Simulation summary

Task: estimate the PET-MAD-S 1.6+D3(BJ) (machine-learned potential) result for a sheet of BiSb3Te6 (Pm) (1 layer).
Answer: formation energy -0.1 eV per atom

Q: What does PBE+rVV10L give for a free-standing 2D crystal of InGaSe2 (remark: doubtful: it includes the strain energy of another functional's geometry)?
A: The formation energy is -0.5 eV per atom.

Q: What does optB88-vdW give for Mo2AsP3 (Cm, no. 8) (remark: doubtful: it includes the strain energy of another functional's geometry)?
A: The formation energy is -0.4 eV per atom.

Q: What does PET-OMat-S (machine-learned potential) give for cubic Laves phase LaRu2?
A: The formation energy is -0.1 eV per atom.

Q: What does GGA-PBEsol give for Sn2GeSi21 (Cm, no. 8)?
A: The formation energy is 0.1 eV per atom.

Task: estimate the DFT-LDA result for Ge2Sc2Te5 (P-3m1, no. 164).
Answer: formation energy -0.7 eV per atom

Q: What does GGA-PBEsol give for Zn2Cd2TeSe2S (P2, no. 3)?
A: The formation energy is -0.5 eV per atom.

Q: What does GGA-PBE give for Li2TaNbO6 (R-3, no. 148)?
A: The formation energy is -2.7 eV per atom.

Q: What does DFT-LDA give for Hf3Zr3N4O6 (Cm, no. 8) (remark: doubtful: it includes the strain energy of another functional's geometry)?
A: The formation energy is -3.2 eV per atom.

Q: What does GGA-PBEsol give for a free-standing 2D crystal of TiSSe (P3m1, no. 156) (1 layer) (remark: doubtful: it includes the strain energy of another functional's geometry)?
A: The formation energy is -1.2 eV per atom.

Task: estimate the GGA-PBE result for gamma-Ge3N4.
Answer: formation energy 0.1 eV per atom
When Ge3N4 (phase not stated) is measured, the formation enthalpy is -15.1 kcal/mol (298 K).

Q: What does PET-OMAD-S (machine-learned potential) give for SrSi2 (P-3m1)?
A: The formation energy is -0.4 eV per atom.
In the lab, SrSi2 (I41/amd) shows a formation enthalpy of -120.9 kJ/mol (298 K, Knudsen effusion mass spectrometry and weight loss).

Q: What does r²SCAN give for Zr2Ga (I4/mcm, no. 140)?
A: The formation energy is -0.5 eV per atom.
As measured, it has a formation enthalpy of -160.2 kJ/mol (powder, high-temperature direct synthesis calorimetry).

Task: estimate the DFT-LDA result for a free-standing 2D crystal of WMoSe4 (C2/m, no. 12) (1 layer).
Answer: formation energy -0.6 eV per atom

Q: What does PET-OMat-S (machine-learned potential) give for a free-standing 2D crystal of Bi4S3Se3 (Pm, no. 6) (1 layer) (remark: doubtful: it includes the strain energy of another functional's geometry)?
A: The formation energy is -0.3 eV per atom.

Task: estimate the GGA-PBE result for ScGa3Al2N6 (P3m1, no. 156).
Answer: formation energy -0.9 eV per atom

Q: What does PET-MAD-S 1.6 (machine-learned potential) give for Zr3Si3N8 (Pm, no. 6)?
A: The formation energy is -1.3 eV per atom.

Q: What does TPSS give for CoNiCd2Sb8 (P-1, no. 2) (remark: doubtful: it includes the strain energy of another functional's geometry)?
A: The formation energy is 0.0 eV per atom.

Task: estimate the GGA-PBEsol result for Ti4CoAlN2 (P-6m2, no. 187).
Answer: formation energy -1.2 eV per atom

Q: What does rev-vdW-DF2 give for Hf3Ge2 (P4/mbm, no. 127) (remark: doubtful: it includes the strain energy of another functional's geometry)?
A: The formation energy is -0.7 eV per atom.

Q: What does PBE+D3(BJ) give for a free-standing 2D crystal of HfZrSe2Te2 (Pm, no. 6) (1 layer)?
A: The formation energy is -1.0 eV per atom.

Q: What does GGA-PBEsol give for HfTa2C3 (Immm, no. 71)?
A: The formation energy is -0.8 eV per atom.

Task: estimate the PET-MAD-S 1.6 (machine-learned potential) result for Ga3Al2As5 (Imm2, no. 44).
Answer: formation energy -0.5 eV per atom

Task: estimate the PET-OMat-S (machine-learned potential) result for rock-salt ScSb (Fm-3m).
Answer: formation energy -0.9 eV per atom
Experimentally, ScSb (Fm-3m) has a formation enthalpy of -224 kJ/mol (298 K, direct synthesis calorimetry).